First-principles data

According to DFT (r2SCAN), Ca2 N4 Pu1 Ti1 (P2/m) has a volume of 13.2 Å³ per atom.
At the DFT (r2SCAN) level, Ga5 Ni4 Rh1 (P4/mmm) shows a volume of 12.3 Å³ per atom.
At the DFT (r2SCAN) level, Ca2LaCu2GaO7 (Ima2) shows a volume of 12.8 Å³ per atom.
According to DFT (r2SCAN), Co1 La6 S14 Sn2 (P3) has a volume of 24.3 Å³ per atom.
At the DFT (r2SCAN) level, Na2Mg(SO4)2·4H2O (P21/c) shows a volume of 9.8 Å³ per atom. Measurements on Na2Mg(SO4)2·4H2O (P21/c) find a volume of 9.98 Å³/atom (diffraction).
At the r2SCAN+rVV10 level, Ca4BiAsBr2 (P2/m) shows a volume of 30.1 Å³ per atom.
According to DFT (r2SCAN), Ir6 Mn1 Zn1 (P4/mmm) has a volume of 14.0 Å³ per atom.
According to DFT (r2SCAN), C3 Ga3 Mo2 Ta4 (C2/c) has a volume of 13.9 Å³ per atom.
At the DFT (r2SCAN) level, Ag1 La1 O3 (Pbcm) shows a volume of 15.0 Å³ per atom.
At the DFT (r2SCAN) level, Ca1 Cu1 In2 (Cmcm) shows a volume of 22.1 Å³ per atom. In experiments on it, the volume is 22.09 Å³/atom (diffraction).
At the DFT (r2SCAN) level, Ir1 Mo1 Rh2 (Amm2) shows a volume of 14.1 Å³ per atom.
According to DFT (r2SCAN), Ag3 Bi1 Pd4 (I4/mmm) has a volume of 17.0 Å³ per atom.